Formula & Symmetry & Functional & Remark & Calculated band gap E_g [eV] & measured \\
\hline
tetragonal Eu2IF3 & P4/nmm & r²SCAN+rVV10 & - & 0.35 & - \\
tetragonal YFe4Cu2 & P4_2/mnm & r2SCAN & - & 0.00 & - \\
orthorhombic perovskite NaSbO3 & - & DD-r²SCANH with spin-orbit coupling & - & 4.34 & NaSbO3 (ilmenite, R-3): band gap 3.6 eV \\
monoclinic HgPdS2 & P2_1/c & DD-r²SCANH with spin-orbit coupling & - & 1.35 & - \\
monoclinic CrU(PO4)2 & Cm & r²SCAN+U & - & 0.90 & - \\
monoclinic Tl2YAgTe3 & P2_1/m & r²SCAN+rVV10 & - & 0.99 & - \\
FeTe & Cmme & HSE06 & - & 1.11 & - \\
monoclinic Cs2PtTe3 & C2/m & HSE06 & - & 0.00 & - \\
hexagonal Sm6MoTe2 & P-62m & r2SCAN & 4f levels left out & 0.00 & - \\
tetragonal NH4FeS2 & I-42d & r2SCAN & - & 1.28 & - \\
tetragonal Bi3O2Se3 & I4/mmm & r²SCAN+rVV10 & - & 0.59 & - \\
hexagonal Ba5CdGe3 & P6_3/mcm & r2SCAN & - & 0.00 & - \\
orthorhombic CsTaCl6 & Pmn2_1 & HSE06 & - & 4.06 & - \\
RbZnSb & C2/m & r²SCAN+rVV10 & - & 0.68 & - \\
chalcopyrite BeGeAs2 & - & r2SCAN & - & 0.92 & - \\
trigonal Cs2ThCl6 & P-3m1 & DD-r²SCANH with spin-orbit coupling & - & 8.12 & - \\
monoclinic SbTe4SI3 & P2_1/m & HSE06 & - & 1.23 & - \\
Ag4(AsO4)Cl & P21 & HSE06 & - & 1.67 & - \\
NaPbLuF6 & P3 & PBE0 & - & 6.95 & - \\
rhombohedral NaTmTe2 & R-3m & HSE06 & 4f levels left out & 1.90 & - \\
hexagonal ScPdAl & P6_3/mmc & r2SCAN & - & 0.00 & - \\
trigonal LiRhSe2 & P-3m1 & HSE06 & - & 1.27 & - \\
rhombohedral RbZrAsS & R3m & HSE06 & - & 0.89 & - \\
tetragonal BaAlGeBi & I4/mmm & r2SCAN & - & 0.00 & - \\
AgBiSe2 & Fd-3m & HSE06 & - & 1.05 & AgBiSe2 (P-3m1): band gap 0.6 eV (at an unstated temperature) \\
trigonal LuInGa2O6 & P-3m1 & DD-r²SCANH with spin-orbit coupling & - & 4.66 & - \\
rhombohedral RbPbF3 & R3c & HSE06 & - & 5.07 & - \\
YbClF & P4/nmm & PBE0 & - & 4.02 & - \\
monoclinic Al3SbSe4 & P2_1/m & r²SCAN+rVV10 & - & 1.06 & - \\
NaCl-type BaPo & - & r²SCAN+rVV10 & - & 1.74 & - \\
orthorhombic BaSi & Cmcm & HSE06 & - & 0.00 & - \\
tetragonal Ca4LaMg4In & P4/m & PBE & - & 0.00 & - \\